First-principles data

Rb3Sb2Br9 (P-3m1) was studied in r2SCANh, where its volume equals 37 Å3/atom. Measurements on it find a volume of 37.89 Å³/atom (diffraction).